{"formula": "Ti₇IrSi₈", "sg": "Pm", "case": "+0.5% biaxial strain in the (001) plane", "xc": "GGA-PBEsol", "near-Fermi-level density of states (DOS, window half-width ≈ 0.4 eV) [states/eV per atom]": 0.493, "E_strained − E_unstrained [meV atom⁻¹]": 0.532, "mean biaxial stress (tension positive) [GPa]": 1.356}
{"formula": "Cd₂SeTe", "sg": "P4/nmm", "case": "started as Pmn21", "xc": "r²SCAN+rVV10", "heat of formation [eV atom⁻¹]": -0.50}
{"formula": "hexagonal iron monoselenide", "xc": "MS2", "near-Fermi-level density of states (DOS, window half-width ≈ 0.2 eV) [states/eV per atom]": 0.993, "spin polarization P close to the Fermi level [%]": -37.78, "largest atomic spin magnetic moment [Bohr magnetons]": 2.306}
{"formula": "HfTi₂N₃", "sg": "P-3m1", "xc": "GGA-PBEsol", "lattice parameter along the a axis [angstrom]": 3.060, "unit-cell parameter c [angstrom]": 7.416, "mass per unit volume [g/cm3]": 8.732, "nearest-neighbor distance averaged over all atoms [angstrom]": 2.143, "min. Hf–1NN distance [angstrom]": 2.199, "longest Hf bond length in the first coordination shell [angstrom]": 2.199}
{"formula": "Ge₅C₃", "sg": "P-43m", "xc": "GFN1-xTB (tight binding)", "calculated bandgap energy [eV]": 0.00}
{"formula": "VNbO₄", "sg": "P-4m2", "xc": "GGA-PBEsol", "near-Fermi-level density of states (DOS, window half-width ≈ 0.2 eV) [states/eV per atom]": 0.328, "spin polarization P close to the Fermi level [%]": 84.05, "largest atomic spin magnetic moment [Bohr magnetons]": 1.701}
{"formula": "Sn3SSeTe", "sg": "P3m1", "xc": "SevenNet-l3i5 (machine-learned potential)", "C44 [GPa]": 14.67, "Poisson's ratio νH in the Hill approximation": 0.325, "polycrystalline longitudinal sound velocity [km/s]": 3.009, "polycrystalline transverse sound velocity [km/s]": 1.532, "elastic Debye temperature θD [K]": 167.1}
{"formula": "metallic silver", "sg": "Fm-3m", "lab value": "Poisson's ratio 0.367 (isotropic), longitudinal speed of sound 3650 m/s (298 K), transverse speed of sound 1.61 km/s (isotropic), Debye temperature 215 K (fcc)", "xc": "GGA-PBEsol", "Poisson's ratio νH in the Hill approximation": 0.366, "polycrystalline longitudinal sound velocity [km/s]": 3.944, "polycrystalline transverse sound velocity [km/s]": 1.813, "elastic Debye temperature θD [K]": 238.2}
{"formula": "Rb₂Li₂AsBr", "sg": "R3m", "xc": "GGA-PBE", "average electron effective mass [m_e]": 0.24}
{"formula": "InSb₃S₆", "sg": "R3m", "case": "+6.75% shear strain between [11-20] and [1-100]", "xc": "PBE+D3(BJ)", "average electron effective mass [m_e]": 0.25}
{"formula": "Ca2ZnGe", "sg": "Fmmm", "xc": "SevenNet-l3i5 (machine-learned potential)", "heat of formation [eV atom⁻¹]": -0.45}
{"formula": "SnSiO4", "sg": "Cmmm", "case": "at 5 GPa", "xc": "GGA-PBEsol", "lattice parameter along the a axis [angstrom]": 6.234, "lattice parameter b [angstrom]": 6.384, "unit-cell parameter c [angstrom]": 2.941, "mass per unit volume [g/cm3]": 5.980, "nearest-neighbor distance averaged over all atoms [angstrom]": 1.827, "mean Sn-site bond distance (CN = 6) [angstrom]": 2.027}
{"formula": "WVCN", "sg": "P2/m", "xc": "PET-OMat-S (machine-learned potential)", "V/N [Å3/atom]": 9.6}
{"formula": "sodium iodide", "sg": "Fm-3m", "case": "-1% biaxial strain in the (111) plane", "lab value": "unstrained NaI (Fm-3m): band gap 5.9 eV (at an uncertain temperature)", "xc": "AM05", "calculated bandgap energy [eV]": 3.65}
{"formula": "MnZnTe2", "sg": "Cm", "xc": "HSE", "largest atomic spin magnetic moment [Bohr magnetons]": 4.397}
{"formula": "InAlSb₂", "sg": "R3m", "xc": "HSE06@PBE", "calculated bandgap energy [eV]": 1.06}
{"formula": "ScInAl₂O₆", "sg": "P-3m1", "xc": "SevenNet-0 (machine-learned potential)", "compression modulus [GPa]": 187}
{"formula": "Cs4CdNi3F12", "sg": "R-3m", "lab value": "volume 16.70 Å³/atom (diffraction)", "xc": "PET-OMat-S (machine-learned potential)", "V/N [Å3/atom]": 17.5}
{"formula": "ZrIr3Si3Ge", "sg": "Pm", "xc": "r²SCAN", "near-Fermi-level density of states (DOS, window half-width ≈ 0.2 eV) [states/eV per atom]": 0.266}
{"formula": "InAlGa₂O₆", "sg": "Cm", "xc": "r²SCAN", "V/N [Å3/atom]": 11.2}
{"formula": "rock-salt LaTe", "sg": "Fm-3m", "case": "+1.5% biaxial strain in the (110) plane", "lab value": "unstrained LaTe (Fm-3m): volume 33.22 Å³/atom (diffraction)", "xc": "PET-OMat-S (machine-learned potential)", "V/N [Å3/atom]": 34.6}
{"formula": "InNbS2Se2", "sg": "Pm", "case": "-0.75% uniaxial strain along [001]", "xc": "PBE+rVV10L", "near-Fermi-level density of states (DOS, window half-width ≈ 0.2 eV) [states/eV per atom]": 0.266}
{"formula": "Hg4Te2SeS", "sg": "Cm", "xc": "vdW-DF", "average electron effective mass [m_e]": 0.49}
{"formula": "body-centered cubic wolfram", "xc": "DFT-LDA", "N(EF) [states/eV per atom]": 0.476, "Fermi velocity averaged over the Fermi surface [10⁵ m/s]": 8.092}
{"formula": "Ni₂CuAl", "sg": "P3m1", "case": "on the lattice of Ni2CuSn", "xc": "revPBE", "near-Fermi-level density of states (DOS, window half-width ≈ 0.4 eV) [states/eV per atom]": 0.733}
{"formula": "K₂AgGaCl₆", "sg": "Fm-3m", "case": "-1.5% biaxial strain in the (111) plane", "xc": "GGA-PBEsol", "calculated bandgap energy [eV]": 0.61}
{"formula": "SnO2", "sg": "P42/nmc", "lab value": "SnO2 (P42/mnm): volume 11.91 Å³/atom (diffraction)", "xc": "RPBE", "V/N [Å3/atom]": 12.4}
{"formula": "wurtzite InN", "sg": "P63mc", "lab value": "C12 104 GPa (wurtzite, 300 K); InN (P63mc): C11 225 GPa (film, grazing-incidence inelastic x-ray scattering), C13 108 GPa (film, grazing-incidence inelastic x-ray scattering), C33 265 GPa (film, grazing-incidence inelastic x-ray scattering)", "xc": "PW91", "remark": "doubtful", "shear modulus (VRH average) [GPa]": 53.74, "polycrystalline Young's modulus (Hill) [GPa]": 141.1, "C11 [GPa]": 204.6, "C12 [GPa]": 98.26, "C13 [GPa]": 77.20, "C33 [GPa]": 214.4}
{"formula": "NaLiTaNbO₆", "sg": "R3", "case": "+2.4% biaxial strain in the (0001) plane", "xc": "PET-MAD-S 1.6+D3(BJ) (machine-learned potential)", "E_strained − E_unstrained [meV atom⁻¹]": 9.017, "mean biaxial stress (tension positive) [GPa]": 5.096}
{"formula": "ZrPtS₂Se₂", "case": "freestanding sheet, on the lattice of ZrSnS2Se2", "xc": "GGA-PBEsol", "remark": "doubtful", "ionisation energy [eV]": 5.78}
{"formula": "scandium monogermanide", "sg": "Cmcm", "case": "+1% biaxial strain in the (100) plane, other dimensions held", "xc": "BLYP", "calculated bandgap energy [eV]": 0.00}
{"formula": "In₄SbBi₃", "sg": "I4mm", "xc": "LAK", "calculated bandgap energy [eV]": 0.00}